DFT results

When Ag₃CuAl₈ (space group C222, No. 21) is calculated with PBE+D3(BJ), the atomic volume is 16.5 A^3/atom.

We ran DFT (r2SCAN) on HfZr₂SiO₈ (space group Pmmm, No. 47) (under 7.5 GPa) and found that its atomic volume is 11.2 A^3/atom.

We ran DFT (LDA) on Ga₄PN₃ (space group P-43m, No. 215) and found that its atomic volume is 13.0 A^3/atom.

When LaScBi₂O₆ (space group R3, No. 146) is calculated with SevenNet-0+D3(BJ) (machine-learned potential), the atomic volume is 15.4 A^3/atom.

When Ru3Rh (space group P-6m2) is calculated with DFT (PBE), the atomic volume is 13.8 A^3/atom.

We ran SevenNet-l3i5 (machine-learned potential) on Sc₂CoSiN₄ (space group P-6m2, No. 187) and found that its atomic volume is 11.3 A^3/atom.

When InN (P63mc) is measured, the volume is 15.39 Å³/atom (diffraction). We ran DFT (PBEsol) on cubic InN and found that its atomic volume is 15.4 A^3/atom.

Measurements on unstrained CuAlCl4 (Pna21) find a volume of 25.06 Å³/atom (293 K, diffraction). We ran PBE+D3(BJ) on CuAlCl₄ (space group P2/m, No. 10) (uniaxially strained by -1.2% along [100]) and found that its atomic volume is 20.5 A^3/atom.